Computed values

| compound | symmetry | theory | volume [Å³/atom] | expt. |
|---|---|---|---|---|
| BaNiO2 | P3121 | r2SCAN+U | 17 | BaNiO2 (Cmcm): volume 15.66 Å³/atom (diffraction) |
| YHf5Zr10O29Cl | P1 | r2SCAN | 12 | - |
| NaPdIn₂Pb₂ | Cmcm | r2SCAN | 26 | - |
| Gd₃O(CO₃)₃(OH) | P31c | r2SCAN | 11 | - |
| barium ozonide | C2/m | r2SCAN+rVV10 | 15 | - |
| Ta₂MoSn | P4/nmm | r2SCAN | 19 | - |
| Cr₅B₄ | P4₂/mmc | PBEsol | 8 | - |
| Co5Rh6Si | P4/mmm | r2SCAN | 13 | - |
| MgZn₃S₄ | P-43m | r2SCAN | 20 | - |
| AlCrV2O6 | Ibca | HSE06 | 10 | - |
| MgFe | P6/mmm | PBEsol | 16 | - |
| SnGe₅As₂ | R3m | r2SCAN+rVV10 | 24 | - |
| Cr₂MnC₂ | Cmcm | r2SCAN | 9 | - |
| Sr₂SnS₃ | P2₁/m | HSE06+D3 | 25 | - |
| Mg₂Al₂Se₅ | P-3m1 | r2SCAN+rVV10 | 23 | - |
| K₁₂Cd₆Te₁₁ | Cm | r2SCAN+rVV10 | 38 | - |